DFT results

Ga6P3As2Sb [Cm], +2% biaxial strain in the (010) plane
functional: MACE-MPA-0+D3(BJ) (machine-learned potential)
mean atomic volume: 23 Å³/atom

scheelite-type sodium perrhenate, +1.2% biaxial strain in the (001) plane
functional: MACE-MPA-0 (machine-learned potential)
mean atomic volume: 16 Å³/atom

Pb2SSe [C2/m], +2% biaxial strain in the (001) plane
functional: PET-MAD-S 1.6 (machine-learned potential)
mean atomic volume: 29 Å³/atom

B2 RuSi
functional: TPSS
mean atomic volume: 12 Å³/atom

L10 PdZn [P4/mmm], -1.6% uniaxial strain along [001]
functional: rVV10
mean atomic volume: 15 Å³/atom
experiment: unstrained PdZn (P4/mmm): volume 14.06 Å³/atom (diffraction)

GeSi₆Sn [Pm, no. 6]
functional: DFT-LDA
mean atomic volume: 21 Å³/atom

Mg5ZnO6 [P4/mmm]
functional: PBE+U+D3(BJ)
mean atomic volume: 9 Å³/atom

HfSe₈TiZr₂ [Pmm2, no. 25]
functional: GGA-PBEsol
mean atomic volume: 22 Å³/atom

lithium nickel silicate (Li₂NiSiO₄) [Fmm2, no. 42]
functional: GGA-PBEsol
mean atomic volume: 10 Å³/atom

K₂OSe [P-6m2, no. 187]
functional: SevenNet-0 (machine-learned potential)
mean atomic volume: 28 Å³/atom

CaAl2PbO6 [P4/mmm]
functional: MACE-MPA-0 (machine-learned potential)
mean atomic volume: 11 Å³/atom

GeMoSi₃Ti₃ [Pmm2, no. 25]
functional: PET-MAD-S 1.6 (machine-learned potential)
mean atomic volume: 15 Å³/atom

Ga₃InO₆ [R-3, no. 148], R-3 order with 12% unlike pairs
functional: GGA-PBEsol
mean atomic volume: 10 Å³/atom

B₃N₄Sc [P-43m, no. 215]
functional: GGA-PBE
mean atomic volume: 8 Å³/atom

orthorhombic tin monosulfide [Pnma, no. 62]
functional: r2SCAN+rVV10
mean atomic volume: 25 Å³/atom
experiment: volume 24.31 Å³/atom (diffraction)

MoSe₄W [P-3m1, no. 164], +4.5% biaxial strain in the (0001) plane
functional: PBE+D3(BJ)
mean atomic volume: 21 Å³/atom

tantalum nitride (TaN) [P-62m, no. 189]
functional: GGA-PBE
mean atomic volume: 12 Å³/atom
experiment: volume 11.34 Å³/atom (diffraction)

Co₃RuSi₈ [R-3m, no. 166], +2.4% uniaxial strain along [1-100]
functional: PET-OMat-S (machine-learned potential)
mean atomic volume: 14 Å³/atom

SrPdO2 [P4/mmm]
functional: r2SCAN meta-GGA
mean atomic volume: 14 Å³/atom

SiSn [Pmma]
functional: SevenNet-l3i5 (machine-learned potential)
mean atomic volume: 27 Å³/atom

Bi₂ClNY₂ [P3m1, no. 156]
functional: r2SCAN+rVV10
mean atomic volume: 25 Å³/atom

CuAu-ordered AlAs₂In, -1.2% biaxial strain in the (001) plane
functional: GGA-PBEsol
mean atomic volume: 25 Å³/atom

MgSe₂Zn [P3m1, no. 156]
functional: SevenNet-l3i5 (machine-learned potential)
mean atomic volume: 25 Å³/atom

GeNi₂Si [Pmc2₁, no. 26], +1% biaxial strain in the (010) plane
functional: MACE-MPA-0 (machine-learned potential)
mean atomic volume: 13 Å³/atom